Simulation summary

Task: estimate the rVV10 result for MnBi (P63/mmc) (+1.2% biaxial strain in the (0001) plane).
Answer: mean atomic volume 24.0 Å3/atom
When unstrained MnBi (P63/mmc) is measured, the volume is 24.50 Å³/atom (diffraction).

Task: estimate the GGA-PBEsol result for HfZrN₂ (P4/nmm, no. 129) ((110)-plane biaxial strain: -3.6%).
Answer: unit cell dimension a 3.162 Å, unit-cell edge length c 17.48 Å, density 11.33 g cm⁻³, average nearest-neighbor distance ⟨dNN⟩ 2.167 Å, minimum first-shell distance around Zr 2.178 Å and maximum distance from Zr to its first-shell neighbors 2.293 Å

Task: estimate the PBEsol+D3(BJ) result for LiAu2 (P-3m1).
Answer: calculated energy band gap 0.00 eV

Task: estimate the r²SCAN result for Ta3Nb3V2N8 (P3m1) (-3% uniaxial strain along [11-20]).
Answer: mean atomic volume 10.1 Å3/atom

Task: estimate the vdW-DF-cx result for Cd3ZnTe2Se2 (Amm2) (-3.6% uniaxial strain along [001], other dimensions held).
Answer: calculated minimum direct energy gap 0.683 eV

Task: estimate the HSE06+D3(BJ) result for GaAlNP (P3m1, no. 156).
Answer: calculated energy band gap 0.00 eV

Q: What does PET-MAD-S 1.6 (machine-learned potential) give for W₂Mo₂GeSi₇ (P4mm, no. 99)?
A: The formation energy from the elements is -0.33 eV per atom.

Q: What does r²SCAN give for glaserite-type K₃NaCr₂O₈ (at 1.5 GPa)?
A: The mean atomic volume is 15.1 Å3/atom.
Measurements on K3NaCr2O8 (P-3m1) at ambient pressure find a volume of 15.97 Å³/atom (diffraction).

Q: What does GGA-PBEsol give for PbSi₇C₈ (R3m, no. 160) ((0001)-plane biaxial strain: -1%)?
A: The unit cell dimension a is 3.119 Å, the unit-cell edge length c is 62.53 Å, the density is 4.726 g cm⁻³, the average nearest-neighbor distance ⟨dNN⟩ is 1.893 Å, the minimum first-shell distance around Pb is 2.110 Å and the maximum distance from Pb to its first-shell neighbors is 2.272 Å.

Q: What does RPBE give for CdI2-type PdTe₂ (remark: without LO-TO splitting)?
A: The highest optical phonon frequency at Γ is 169 1/cm.

Q: What does HSE06@PBE give for Zn₃Se₂Te (P6₃mc, no. 186)?
A: The calculated minimum direct energy gap is 1.385 eV.

Task: estimate the r²SCAN result for Ge2ZrTiO8 (P2) (+1.5% biaxial strain in the (001) plane, other dimensions held).
Answer: calculated energy band gap 3.00 eV

Q: What does SCAN give for V2O2Te (I41md) (at 5 GPa)?
A: The magnetization M is 0.59 Bohr magnetons per atom.

Task: estimate the EAM (force field) result for Ti (Fm3̄m, no. 225).
Answer: bulk elastic modulus 105 GPa
In the lab, Ti (hcp, P63/mmc) shows a bulk modulus of 108 GPa.

Q: What does HSE06@PBE give for orthorhombic BaBr2 (Pnma) (at 8 GPa)?
A: The calculated minimum direct energy gap is 4.967 eV.

Task: estimate the WC result for CoNi4Si10 (R-3m) (-0.75% uniaxial strain along [0001]).
Answer: DOS within ~0.4 eV of EF 0.223 states/eV per atom

Task: estimate the r²SCAN result for Na₂V₆O₁₅ (Cm, no. 8).
Answer: magnetization M 0.09 Bohr magnetons per atom

Q: What does GGA-PBEsol give for MgV₂O₆ (C2/m, no. 12)?
A: The calculated minimum direct energy gap is 2.710 eV.

Task: estimate the rev-vdW-DF2 result for InFePI (P4mm).
Answer: density 5.482 g cm⁻³, average nearest-neighbor distance ⟨dNN⟩ 2.567 Å, unit cell dimension a 3.087 Å, unit-cell edge length c 10.44 Å and average distance from the Fe site to its 5 nearest neighbors 2.340 Å

Task: estimate the EAM (force field) result for MoAl₃ (I4/mmm, no. 139) ([110] axis strained uniaxially by -0.8%) (remark: doubtful: it relaxed to a cell whose proportions differ from the given one's by over 8%).
Answer: energy difference ΔE with respect to the unstrained lattice 0.210 meV atom⁻¹ and applied uniaxial stress (σ > 0 for tension) -0.526 GPa

Q: What does SevenNet-0 (machine-learned potential) give for Li₂PbGeS₄ (I4̄, no. 82) ((001)-plane biaxial strain: -3%)?
A: The energy difference ΔE with respect to the unstrained lattice is 3.893 meV atom⁻¹ and the mean in-plane stress σ∥ (positive = tensile) is -0.853 GPa.

Task: estimate the SevenNet-0 (machine-learned potential) result for Co₄HfZrNi₄ (Cmmm, no. 65).
Answer: mean atomic volume 13.3 Å3/atom

Q: What does r²SCAN give for HfNiGe (F-43m) (+2% biaxial strain in the (001) plane)?
A: The energy difference ΔE with respect to the unstrained lattice is 11.70 meV atom⁻¹ and the mean in-plane stress σ∥ (positive = tensile) is 5.666 GPa.

Task: estimate the PBE+U result for Ba₂SbVO₆ (I4/mmm, no. 139).
Answer: formation energy from the elements -2.71 eV per atom

Q: What does vdW-DF2 give for BaCoO₂ (P3₁21, no. 152)?
A: The DOS within ~0.4 eV of EF is 0.513 states/eV per atom, the spin polarization near the Fermi level is -96.22 % and the maximum atom-resolved spin moment is 2.429 μ_B.

Q: What does GGA-PBEsol give for TiSi₃C₄ (Cm, no. 8)?
A: The mean atomic volume is 10.1 Å3/atom.

Task: estimate the SevenNet-0 (machine-learned potential) result for Co₄Cu (Cm, no. 8) ([100] axis strained uniaxially by -2%).
Answer: energy difference ΔE with respect to the unstrained lattice 2.345 meV atom⁻¹ and applied uniaxial stress (σ > 0 for tension) -3.446 GPa

Task: estimate the GFN1-xTB (tight binding) result for InGa5As6 (Cm).
Answer: mean atomic volume 24.2 Å3/atom

Task: estimate the DFT-LDA result for zinc-blende InN (ε_biax = -3% in the (001) plane, all other strains zero) (remark: without LO-TO splitting).
Answer: highest optical phonon frequency at Γ 525 1/cm
Measurements on InN (F-43m) find a highest zone-centre phonon of 457 cm⁻¹ (film, Raman scattering).

Q: What does HSE06@PBE give for an atomically thin sheet of In₅GaS₆?
A: The calculated energy band gap is 2.83 eV.

Task: estimate the GGA-PBEsol result for ScYN₂ (R3̄m, no. 166).
Answer: lowest optical-branch frequency at the BZ center (negative for an imaginary mode) 123.6 1/cm

Task: estimate the GGA-PBE result for Li₂MnCoP₂ (P4̄m2, no. 115) ((001)-plane biaxial strain: -1%).
Answer: DOS within ~0.2 eV of EF 0.560 states/eV per atom, energy difference ΔE with respect to the unstrained lattice 1.569 meV atom⁻¹ and mean in-plane stress σ∥ (positive = tensile) -1.926 GPa